We ran r2SCAN on TiSiC2 in P3m1 (-1% uniaxial strain along [1-100]) and found that its cell volume per atom is 11.6 Å^3/atom.
We ran r2SCAN on B32 LiZn and found that its cell volume per atom is 14.2 Å^3/atom. When it is measured, the volume is 15.14 Å³/atom (diffraction).
We ran PBEsol on MoAg in #51 and found that its cell volume per atom is 15.8 Å^3/atom.
When zinc-blende ZnS (-3% isotropic strain within the (001) plane) is calculated with PBE, the cell volume per atom is 19.7 Å^3/atom. Experiment gives unstrained ZnS (F-43m) a volume of 19.09 Å³/atom (diffraction).
We ran LDA on LiPdIn2 in Fm-3m and found that its cell volume per atom is 16.6 Å^3/atom.
When B2 IrAl in #221 is calculated with PET-MAD-S 1.6 (machine-learned potential), the cell volume per atom is 13.5 Å^3/atom.
When delafossite CuInO2 is calculated with PBE, the cell volume per atom is 14.3 Å^3/atom. Measurements on it find a volume of 13.60 Å³/atom (diffraction).
When CaZn2P2 in #164 is calculated with PET-OMat-S (machine-learned potential), the cell volume per atom is 19.4 Å^3/atom. Experimentally, it has a volume of 19.31 Å³/atom (diffraction).
When ScPt2Ga in Fm-3m is calculated with PBEsol, the cell volume per atom is 15.8 Å^3/atom.
We ran r²SCAN+D3(BJ) on cubic perovskite BaSnO3 (external pressure of 10 GPa) and found that its cell volume per atom is 13.3 Å^3/atom. As measured, BaSnO3 (Pm-3m) at ambient pressure has a volume of 13.87 Å³/atom (diffraction).
When ordered CdS0.5Se0.5 in #115 ([001] axis strained uniaxially by -1%) is calculated with PET-MAD-S 1.6 (machine-learned potential), the cell volume per atom is 27.0 Å^3/atom.
When HfNbC2 in P4/mmm is calculated with PET-OMat-S (machine-learned potential), the cell volume per atom is 11.9 Å^3/atom.
We ran PBEsol on RuCu2Al in #225 and found that its cell volume per atom is 12.5 Å^3/atom.
We ran MS2 on full-Heusler LuNi2Sn and found that its cell volume per atom is 15.6 Å^3/atom. Experiment gives it a volume of 15.97 Å³/atom (diffraction).
When beta-LiAl in Fd-3m (+2% biaxial strain in the (001) plane) is calculated with PBE, the cell volume per atom is 16.3 Å^3/atom.
We ran r2SCAN on omega-phase Hf and found that its cell volume per atom is 22.1 Å^3/atom. When Hf (P63/mmc) is measured, the volume is 22.38 Å³/atom (diffraction).